[r2SCAN meta-GGA] Mg2La2Sb2As (No. 139): mass per unit volume = 5.279 g/cm³, mean NN distance = 2.826 angstrom, unit cell dimension a = 4.846 angstrom, c lattice constant = 17.28 angstrom, mean distance between the arsenic site and the 6 closest atoms = 2.597 angstrom
[DFT (PBEsol)] cubic cesium zirconium iodide: E_f = -1.48 eV per atom
[MGGAC] Sr4Hf3O10 (No. 139): calculated energy gap = 4.49 eV
[DFT (PBEsol)] HfTaTi2O8 (C2/m): mean density of states in a window of roughly ±0.4 eV centred on EF = 0.453 states/eV per atom, DOS spin polarization near EF = 42.23 %, largest on-site spin moment = 0.356 μB
[SevenNet-l3i5 (machine-learned potential)] Mg4Au3Ga (No. 166): volume = 18.4 Å³/atom
[DFT (PBEsol)] BaNa2GeSSe3 (No. 8): me* = 0.46 mₑ
[r2SCAN meta-GGA] Ti3V3C4 (P3m1): E_f = -0.65 eV per atom
[DFT (PBEsol)] Cr4VSe8 (No. 164): E_f = -0.51 eV per atom
[DFT (PBEsol)] LiLa2NbO6 (No. 14), uniaxial strain ε = +0.5% along [001]: calculated direct gap Eg,dir = 3.565 eV
[HSE06 hybrid DFT] orthorhombic indium tungstate, +3% (001) biaxial strain, out-of-plane dimension fixed: mean NN distance = 1.816 angstrom, shortest O–X distance (X in the first shell) = 1.765 angstrom, longest O–X distance (X = first-shell neighbor) = 1.778 angstrom
[DFT (PBEsol)] LaCoSn6 (P4/mmm): volume = 25.6 Å³/atom
[PET-OMAD-S (machine-learned potential)] Cd2PCl (No. 160): incompressibility = 33 GPa
[DFT-LDA] Ca2AgPt3 (No. 166): mean density of states in a window of roughly ±0.2 eV centred on EF = 0.572 states/eV per atom
[AM05] molybdenum diarsenide (No. 36), under biaxial strain of +2% in the (001) plane: calculated energy gap = 0.00 eV [measured: unstrained MoAs2 (C2/m): band gap = 0 eV (a metal, no gap)]
[CHGNet 0.3.0 (machine-learned potential)] Ti2VTe4 (No. 2), +2.4% (001) biaxial strain, out-of-plane dimension fixed: strain energy = 4.996 meV per atom, mean in-plane stress (negative in compression) = 1.390 GPa
[HSE06 hybrid DFT] MnNi2Ga3 (No. 123), at the lattice parameters of MnNi2Al3: calculated energy gap = 0.00 eV
[DD-RSH-CAM+SOC] monoclinic tungsten trioxide (No. 14), under biaxial strain of +0.5% in the (010) plane: calculated direct gap Eg,dir = 3.308 eV [measured: unstrained WO3 (P21/c): smallest direct gap = 3.5 eV (direct optical gap, photoelectrochemical)]
[v2-sregTM] Co2PtAl3 (P3m1): mean density of states in a window of roughly ±0.2 eV centred on EF = 0.728 states/eV per atom, DOS spin polarization near EF = -45.61 %, largest on-site spin moment = 1.932 μB
[r2SCAN+SOC] MgMo5Te8 (No. 216): calculated direct gap Eg,dir = 0.262 eV
[PBEsol+SOC] Co5Pb (Cmmm), spins ferromagnetic: calculated energy gap = 0.00 eV
[rVV10] C8H26Al2N4 (No. 2) (remark: doubtful: the cell isn't fully relaxed): me* = 1.15 mₑ
[r2SCAN meta-GGA] Ti2TaFe (No. 123): calculated energy gap = 0.00 eV
[MACE-MPA-0 (machine-learned potential)] FeCu4S5 (No. 82): volume = 17.9 Å³/atom
[r2SCAN+D3(BJ)-ATM] C3H8ClNO4 (P21/c): volume = 9.0 Å³/atom [measured: volume = 9.71 Å³/atom (293 K, diffraction)]